Band gap: calculated and measured

CsCuHfS3 (Cmcm): calculated: an optimally tuned hybrid with spin-orbit coupling 2.06 eV; PBE 0.77 eV; HSE06 1.67 eV; r2SCAN+rVV10 0.97 eV; r2SCAN 1.00 eV | experiment: 1.7 eV (powder, diffuse reflectance)
Zr2Co (I4/mcm): calculated: PBE 0.00 eV; r2SCAN 0.00 eV; HSE06 0.00 eV; r2SCAN-L 0.00 eV; LDA 0.00 eV; HSE03 0.00 eV; optB86b-vdW 0.00 eV; PBEsol 0.00 eV | experiment: 0 eV (a metal, no gap)
LuI3 (R-3): calculated: DD-RSH-CAM with spin-orbit coupling 4.65 eV; PBE 3.27 eV; HSE06 3.89 eV; r2SCAN+rVV10 3.29 eV; HSE06+D3 3.66 eV; r2SCAN+D4 3.44 eV; DD-r2SCANH with spin-orbit coupling 4.58 eV; an optimally tuned hybrid with spin-orbit coupling 4.85 eV | experiment: 4.2 eV
sillenite-type Bi12GeO20: calculated: r2SCANh 3.65 eV; PBE0 4.41 eV; HSE06 3.62 eV; PBEsol 2.35 eV; DD-r2SCANH with spin-orbit coupling, on the r2SCAN structure 3.76 eV; PBE 2.48 eV; GW (G₀W₀@r2SCAN) 3.82 eV; LDA 2.33 eV | experiment: 3.0 eV (optical gap, approximate absorption edge); 3.2 eV (single crystal)